Calculated properties

DFT-PBEsol gives orthorhombic LiTaO₃ (No. 63) a volume per atom of 14.2 A^3/atom. When LiTaO3 (R3c) is measured, the volume is 10.57 Å³/atom (293 K, diffraction).
PBE+D3(BJ) predicts that In2PAs (R3m) has a volume per atom of 27.3 A^3/atom.
DFT-PBE gives rhombohedral MgPbO₃ (No. 161) a volume per atom of 12.6 A^3/atom.
PBE+U gives Gd6Pd7Ga8Al8 (Fm-3m) a volume per atom of 18.5 A^3/atom.
DFT (LDA) gives TiVO4 (I-4m2) (started as Imm2) a volume per atom of 10.6 A^3/atom.
DFT-PBEsol predicts that monoclinic In₂GaN₃ (No. 6) has a volume per atom of 14.0 A^3/atom.
DFT-PBE gives cubic TiW (No. 221) (-2.4% uniaxial strain along [111]) a volume per atom of 16.0 A^3/atom.
DFT-PBE predicts that trigonal Ti₂CoCuSn₂ (No. 156) has a volume per atom of 17.5 A^3/atom.
DFT-PBE predicts that orthorhombic ordered GeS₀.₂₅Se₀.₇₅ (No. 47) has a volume per atom of 22.1 A^3/atom.
DFT-PBEsol predicts that orthorhombic CuIn₂ (No. 38) (at 1.5 GPa) has a volume per atom of 20.9 A^3/atom.
PET-MAD-S 1.6 (machine-learned potential) predicts that hexagonal Pd₂Na (No. 194) (-2.4% biaxial strain in the (0001) plane) has a volume per atom of 17.2 A^3/atom.
DFT-PBEsol gives tetragonal LaBiAl₂O₆ (No. 132) (+0.5% uniaxial strain along [100]) a volume per atom of 10.8 A^3/atom.
rev-vdW-DF2 predicts that trigonal Ge₂SbGaTe₅ (No. 156) (+2% biaxial strain in the (0001) plane) has a volume per atom of 28.7 A^3/atom.
DFT-r2SCAN gives trigonal Ga₂AlSb₃ (No. 156) a volume per atom of 29.1 A^3/atom.
DFT-PBEsol predicts that tetragonal CaHfCd₆ (No. 123) (-0.8% uniaxial strain along [100]) has a volume per atom of 21.6 A^3/atom.
PET-MAD-S 1.6 (machine-learned potential) gives rhombohedral ordered AlP₀.₅As₀.₅ (No. 160) (-1.2% biaxial strain in the (0001) plane) a volume per atom of 21.3 A^3/atom.